RPBE+SOC run on α-SnSe, atomically thin sheet, 1-layer-thick film finished: IP = 4.18 eV; vs experimental value: SnSe (orthorhombic (GeS-type, Pnma)): ionisation energy = 4.92 eV ((100) face, XPS secondary cut-off)
GGA-PBE run on L10 NiCu, (110) slab, 7.0 Å thick film (remark: doubtful: it includes the strain energy of another functional's geometry) finished: surface energy = 1.86 J m-2
optB88-vdW run on Nb2AsP in Pmm2, (100) slab, 8.4 Å thick film finished: vacuum work function = 4.86 eV
LDA run on Al4P3As in Pm finished: Hill shear modulus = 45.92 GPa, modulus of elasticity (Hill average) = 116.7 GPa, VRH Poisson's ratio = 0.271, Vickers hardness H_V from an empirical formula = 6.934 GPa
r²SCAN run on Sn3Si8Ge in P31m finished: volume = 23.7 Å3/atom
HSE06+D3(BJ) run on Rb2SnO2 in P2_12_12_1, (100) slab, 11.8 Å thick film finished: IP = 3.44 eV
HSE run on rock-salt BaTe in Fm-3m, (110) surface, 12.3 Å film finished: theoretical smallest valence-to-conduction band gap at the same k-point = 1.938 eV
GGA-PBEsol run on Zr3SiGe2N8 in C2 finished: hole effective mass (harmonic mean over directions) = 0.823 m_e
GGA-PBE run on HfZrCN in P3m1, (11-20) slab, 4.8 Å thick film finished: theoretical bandgap = 0.00 eV
GGA-PBEsol run on Zr3Cu2Pd2Si2 in Amm2 finished: volume = 15.8 Å3/atom
GGA-PBE run on antifluorite K2PtCl6 in Fm-3m, (111) surface, 5.8 Å film finished: surface energy = 0.06 J m-2
GGA-PBEsol run on Sc2O2S in P6_3/mmc, V_Sc[0] defect, 30-atom supercell, referenced to the pure elements finished: energy of formation = 10.87 eV